Simulation summary

tetragonal CsPbI3 by DFT (PBE) => energy of formation -1.16 eV per atom [expt.: CsPbI3 (Pnma): formation enthalpy = -538.9 kJ/mol (solution calorimetry in DMSO)]
2H-TaS2 by PET-OMAD-S (machine-learned potential) (remark: doubtful: it includes the strain energy of another functional's geometry) => energy of formation -1.13 eV per atom [expt.: formation enthalpy = -354 kJ/mol (powder, Kubaschewski's thermochemical tables)]
LaLuO3 in No. 156 by DFT (PBE) => energy of formation -3.48 eV per atom
CdMg3Se4 in P-43m by WC => energy of formation -1.10 eV per atom